DFT results

According to GGA-PBEsol, AlO3V in R-3 (-3% biaxial strain in the (0001) plane) has a volume of 8.9 Å³ per atom. According to r²SCAN, HfNbO8Zr2 in P-4m2 (at 8 GPa) has a calculated band gap of 0.00 eV. According to GGA-PBE, Fe2P-type dimanganese phosphide (on the lattice of Ru2P) has a net magnetic moment of 1.65 μB per atom. According to RPBE, AlGaInP3 in P3m1 has a lowest optical phonon at the zone centre (negative if imaginary) of 61.67 cm⁻¹. At the GGA-PBEsol level, AlCHfNb in P-3m1 shows a volume of 15.3 Å³ per atom. At the GGA-PBEsol level, C2NbTa in P3m1 (on the lattice of TaNbN2) shows a density of states within about 0.2 eV of the Fermi level of 0.677 states/eV per atom. At the GGA-PBEsol level, AlN2Sc in P4/mmm shows a density of 4.171 g/cm³, a mean distance to the nearest neighbour of 2.147 Å, a lattice constant a of 3.037 Å, a lattice constant c of 4.315 Å and a mean distance from the Al site to its 6 nearest neighbours of 2.151 Å. According to PBE+D3(BJ), 3R-indium monoselenide has a bulk modulus of 27 GPa. Experimentally, it has a bulk modulus of 34.6 GPa (the Reuss average, a lower bound, from the elastic constants).